Calculated properties

Cs2MgCdAsP in I212121
functional: HSE06
V/N: 31.0 Å^3/atom

CdZnBa2 in P4/mmm, with the lattice vectors of Ba2ZnIn
functional: PBEsol
phonon-induced electrical resistivity parallel to the basal plane at 300 K: 25.70 μΩ cm
300 K lattice-scattering resistivity along c: 25.42 μΩ cm
dimensionless electron–phonon coupling λel-ph: 0.487
electron MFP at 300 K: 5.909 nm

Zn6Au2CuNb3 in Cmmm, -3.6% strain along [010], no Poisson relaxation
functional: PBEsol
remark: without LO-TO splitting
highest phonon wavenumber at q = 0 (without LO–TO splitting): 254 cm^-1

YNiSi2 in R-3m
functional: HSE12
V/N: 16.3 Å^3/atom

Ni2PdIrGe2 in P4mm
functional: LDA
calculated energy gap: 0.00 eV

Co2LuGe2 in Fmmm
functional: HISS
density of electronic states g(E) within roughly 0.4 eV on either side of the Fermi level: 0.210 states/eV per atom

LiSi2Sb3 in Imm2
functional: r²SCAN
lowest optical phonon frequency at Γ (imaginary shown as negative): 19.50 cm^-1

MoP2 in Cmc2_1, -1.5% strain along [100], no Poisson relaxation
functional: HSE06
calculated energy gap: 0.00 eV
expt.: unstrained MoP2 (orthorhombic Cmc21): band gap = 0 eV (metallic, no gap)

Hf4SnO9 in C2
functional: MACE-MPA-0 (machine-learned potential)
ΔHf: -3.22 eV per atom

NiO in R-3m, -2.25% uniaxial strain parallel to [11-20]
functional: r²SCAN
V/N: 8.9 Å^3/atom
expt.: unstrained NiO (Fm-3m): volume = 9.08 Å³/atom (diffraction)

Bi2SrO4 in R-3m, +3% uniaxial strain parallel to [11-20]
functional: CHGNet 0.3.0+D3(BJ) (machine-learned potential)
V/N: 18.5 Å^3/atom

Sn5PbSiO8 in Imm2
functional: HSE06
remark: doubtful: it includes the strain energy of another functional's geometry
mixing enthalpy with respect to F-43m Sn6SiO8 and F-43m Pb6SiO8: -9.183 meV atom⁻¹